r²SCAN gives hexagonal Ga<sub>3</sub>MnSc<sub>3</sub>Ge<sub>2</sub> [P-62m] a log moment slope with log volume of 1.05 and a hydrostatic bulk modulus of 94.1 GPa. r²SCAN gives hexagonal InNi<sub>3</sub>Mg<sub>2</sub> [P6<sub>3</sub>/mmc] a wavelength (dip in reflectance) of 420 nm and a reflectance (dip in reflectance) of 47 %. r²SCAN gives cubic SnGaInZn [F-43m] an energy of formation of 0.20 eV/atom. r²SCAN gives hexagonal In<sub>3</sub>PdRh<sub>2</sub>La<sub>3</sub> [P-62m] a reflectance (450 nm) of 51 %, a reflectance (550 nm) of 52 %, a reflectance (633 nm) of 54 % and a reflectance (650 nm) of 54 %. r²SCAN predicts that LaPd [Pnma] has a permittivity at 633 nm (ε1) of -1.3 and a permittivity at 633 nm (ε2) of 20. r²SCAN predicts that monoclinic Zn<sub>11</sub>CuSr [C2/m] has a volume of 15.6 Å³/atom. In experiments on C10H14 (P21/c), the volume is 9.45 Å³/atom (178 K, diffraction). r2SCAN+rVV10 gives C10H14 [P21/c] a volume of 8.6 Å³/atom. r²SCAN gives Pd8InGe2 [Immm] a unscreened plasma energy of free electrons of 4.94 eV, a least unscreened plasma energy over polarisations of 4.46 eV, a plasmonic quality −ε1/ε2 at 633 nm of 0.40, a sunlight absorbed by an opaque piece of 35 %, a daylight through a 10 nm film of 24 % and a width of hyperbolic range of 0.00 eV.